Simulation summary

formula; space group; case; functional; remark; result; measured
V₂AlC MAX phase(101̄0) surface; -; 7.6 Å slab; DFT (r2SCAN); doubtful: it includes the strain energy of another functional's geometry; specific surface energy 3.26 J/m2; -
In2Al3P5; Cm; neutral Al vacancy (site 1 of 2), 30-atom cell; DFT (PBEsol); doubtful: the moment doesn't fit the electron count, so bands are partly filled on this k-mesh; "calculated maximum gap around the Fermi energy 1.198 eV; calculated ε(lowest unoccupied) − ε(highest occupied) 0.000 eV"; -
rhombohedral SnP₂S₆; R3, #146; 2D slab, layer count 1; HSE06@PBE; -; calculated energy band gap 2.24 eV; bulk SnP2S6 (layered rhombohedral R3): band gap = 2.3 eV (single crystal, UV-Vis-NIR transmission)
orthorhombic MgSiO₃ perovskite(100) surface; -; 9.9 Å slab; DFT (PBEsol); -; CBM depth below vacuum 2.90 eV; -
cubic CdSe; F4̄3m, #216; -; DFT (PBE); -; V/N 30.0 Å³ per atom; CdSe (P63mc): volume = 28.05 Å³/atom (diffraction)
trigonal ordered Hf₀.₅Zr₀.₅Se₂; P3̄m1, #164; neutral Cu at an interstitial site (Cuᵢ), 24-atom supercell, elemental reference states; PET-OMat-S+D3(BJ) (machine-learned potential); -; formation energy E_f 0.30 eV; -
SnGe2O6; C2; -; RPBE; -; "calculated maximum gap around the Fermi energy 2.896 eV; calculated ε(lowest unoccupied) − ε(highest occupied) 2.896 eV"; -
TaNbO5; P21/m; (010) surface, 9.6 Å film; DFT (PBEsol); -; CBM depth below vacuum 4.15 eV; -
rhombohedral MnS; R3̄m, #166; O replacing S (O(S)), substitution level 1/14; DFT (LDA); -; "total spin magnetic moment of the cell 0.000 Bohr magnetons; largest local spin magnetic moment μ_spin 4.370 Bohr magnetons"; -
tetragonal Pt₂NiCu₉; P4/mmm, #123; -; SevenNet-0 (machine-learned potential); -; ΔE_f -0.08 eV/atom; -
δ-TiH₂(110) surface; Fm3̄m, #225; 9.3 Å slab; PET-OMAD-S (machine-learned potential); -; specific surface energy 1.76 J/m2; -
Zn2InAl3O8; Cm; neutral O vacancy (site 2 of 8), 28-atom cell, from the pure elements; DFT (PBE); -; formation energy E_f 4.75 eV; -